1. orthorhombic SrCuO2, +3.38% shear, axes [001] and [100]: MS1 near-Fermi-level density of states (DOS, window half-width ≈ 0.2 eV) 0.166 states/eV per atom
2. BaAuAg in C2/m: r2SCAN near-Fermi-level density of states (DOS, window half-width ≈ 0.2 eV) 0.372 states/eV per atom
3. Pb3MgO in Pm-3m: HSEsol+SOC (remark: doubtful) near-Fermi-level density of states (DOS, window half-width ≈ 0.2 eV) 0.248 states/eV per atom
4. UAu2Si2 in P4/nmm: mBEEF (remark: not the ground state) near-Fermi-level density of states (DOS, window half-width ≈ 0.2 eV) 1.619 states/eV per atom, spin polarization P close to the Fermi level 81.23 %, maximum spin magnetic moment on a single atom 2.560 Bohr magnetons [measured: UAu2Si2 (tetragonal ThCr2Si2 type, I4/mmm): ordered moment = 0.9 μB (single crystal, for U, 2 K, single-crystal neutron diffraction with bulk magnetization)]
5. D022 NbPd3: PBEsol near-Fermi-level density of states (DOS, window half-width ≈ 0.2 eV) 0.468 states/eV per atom, average band velocity magnitude at E_F 4.580 10⁵ m/s
6. CrPt5 in P4/mmm: PBEsol (remark: doubtful: the average over energy may be far from the value at the Fermi level itself, and can even change the other way) near-Fermi-level density of states (DOS, window half-width ≈ 0.2 eV) 1.239 states/eV per atom
7. CoFeAs in F-43m: r²SCAN+SOC (remark: doubtful) near-Fermi-level density of states (DOS, window half-width ≈ 0.2 eV) 1.377 states/eV per atom, maximum spin magnetic moment on a single atom 2.623 Bohr magnetons, magnitude of the largest atomic orbital magnetic moment 0.069 Bohr magnetons
8. ErIrSi3 in I4mm, +0.8% uniaxial strain parallel to [001]: PBEsol+SOC near-Fermi-level density of states (DOS, window half-width ≈ 0.2 eV) 1.350 states/eV per atom, maximum spin magnetic moment on a single atom 2.351 Bohr magnetons, magnitude of the largest atomic orbital magnetic moment 3.593 Bohr magnetons
9. Fe5Ir in Cmmm, under 2.5 GPa pressure: r²SCAN-L near-Fermi-level density of states (DOS, window half-width ≈ 0.2 eV) 0.692 states/eV per atom, spin polarization P close to the Fermi level 26.07 %, maximum spin magnetic moment on a single atom 2.626 Bohr magnetons
10. hcp Al in P63/mmc, +0.8% uniaxial strain along [0001]: LDA near-Fermi-level density of states (DOS, window half-width ≈ 0.2 eV) 0.421 states/eV per atom, average band velocity magnitude at E_F 14.70 10⁵ m/s
11. PdPb4 in Ccce, cell parameters taken from PdSn4: r2SCAN (remark: doubtful) near-Fermi-level density of states (DOS, window half-width ≈ 0.2 eV) 0.323 states/eV per atom
12. CoPd2Zn in P4mm: MVS near-Fermi-level density of states (DOS, window half-width ≈ 0.2 eV) 0.631 states/eV per atom, average band velocity magnitude at E_F 3.601 10⁵ m/s, spin polarization P close to the Fermi level -48.88 %, maximum spin magnetic moment on a single atom 1.939 Bohr magnetons
13. Au5Sn in C2/m: r2SCAN near-Fermi-level density of states (DOS, window half-width ≈ 0.2 eV) 0.272 states/eV per atom
14. Ti2Pd7 in C2/m, on the lattice of Ti2Ni7: LDA near-Fermi-level density of states (DOS, window half-width ≈ 0.2 eV) 0.680 states/eV per atom
15. Fe5Pt4Pd in Pmmm, under 12 GPa pressure: r2SCAN near-Fermi-level density of states (DOS, window half-width ≈ 0.2 eV) 0.542 states/eV per atom, spin polarization P close to the Fermi level -51.81 %, maximum spin magnetic moment on a single atom 3.280 Bohr magnetons
16. ZnPt4Ni2Pd2 in Imm2, cell parameters taken from MgPt4Ni2Pd2: r²SCAN+rVV10 near-Fermi-level density of states (DOS, window half-width ≈ 0.2 eV) 0.686 states/eV per atom, spin polarization P close to the Fermi level -29.18 %, maximum spin magnetic moment on a single atom 1.056 Bohr magnetons
17. L12 TiRh3: HSE12s (remark: doubtful: the k-mesh, or the interpolation on it, may be too coarse) near-Fermi-level density of states (DOS, window half-width ≈ 0.2 eV) 0.560 states/eV per atom
18. Sr2TiNbO6 in C2/m: HSE06 near-Fermi-level density of states (DOS, window half-width ≈ 0.2 eV) 0.183 states/eV per atom
19. Sr2Ag2PSb in P-6m2, under 0.5 GPa pressure: PBEsol near-Fermi-level density of states (DOS, window half-width ≈ 0.2 eV) 0.068 states/eV per atom
20. MoPSb in Cmc2_1, -2.4% biaxial (100) strain at constant perpendicular cell length: PBEsol near-Fermi-level density of states (DOS, window half-width ≈ 0.2 eV) 0.224 states/eV per atom, energy relative to the unstrained structure 25.30 meV atom⁻¹, average in-plane normal stress (+ tensile, − compressive) -10.06 GPa
21. Ni3AgIn4 in Im-3m: LDA near-Fermi-level density of states (DOS, window half-width ≈ 0.2 eV) 0.393 states/eV per atom
22. LaIrSiP in P4/nmm: TM near-Fermi-level density of states (DOS, window half-width ≈ 0.2 eV) 0.359 states/eV per atom
23. MnCo2Sn in Fm-3m: rSCAN near-Fermi-level density of states (DOS, window half-width ≈ 0.2 eV) 0.398 states/eV per atom, average band velocity magnitude at E_F 5.159 10⁵ m/s, spin polarization P close to the Fermi level 27.34 %, maximum spin magnetic moment on a single atom 3.440 Bohr magnetons [measured: ordered moment = 3.6 μB (L2_1, for Mn)]
24. B19 TiPt: LAK near-Fermi-level density of states (DOS, window half-width ≈ 0.2 eV) 0.833 states/eV per atom, average band velocity magnitude at E_F 3.613 10⁵ m/s